Task: estimate the r2SCAN+U result for Y₂WMoO₆ (P2₁/c).
Answer: computed band gap 2.5 eV

Q: What does r2SCAN meta-GGA give for a neutral Ta vacancy in GaSn2TaO6 (R3) (remark: unsure)?
A: The net magnetic moment of the vacancy supercell relative to the pristine supercell is 0.00 μ_B.

Q: What does r2SCAN meta-GGA give for Er2SiO5 (P21/c)?
A: The K_0 is 147 GPa.

Q: What does r2SCAN+rVV10 give for CsRb(SH)(SeH) (P2/c)?
A: The elastic shear modulus is 11 GPa and the elastic modulus (E) is 27 GPa.

Experimentally, ScVO4 (I41/amd) has a volume of 11.79 Å³/atom (296 K, diffraction).
Task: estimate the HSE06 hybrid DFT result for scheelite-type ScVO4 (I41/a).
Answer: atomic volume 10 Å^3/atom

Task: estimate the r2SCAN meta-GGA result for a neutral zinc monovacancy in ZnHfZrN₃ (R3m) (Zn-rich).
Answer: E_f 1.3 eV

Task: estimate the r2SCAN+rVV10 result for the (121) trinickel boride surface (Pnma) (no spin).
Answer: WF 5.1 eV

Q: What does HSE06, as a correction to r2SCAN+rVV10 give for the (010) surface of LiCuSiS3 (Cc) (against: water) (remark: a learned potential puts a cut that couldn't be used 0.08 J/m² lower)?
A: The HSE06-calculated ionization energy (IE) is 6.08 eV and the electron affinity (EA) from the HSE06 hybrid functional is 2.92 eV.